Computed values

Within PBEsol, B1 strontium oxide (at a pressure of 12 GPa) is found to have a volume of 15 Å³/atom. Measurements on SrO (Fm-3m) at ambient pressure find a volume of 17.18 Å³/atom (diffraction).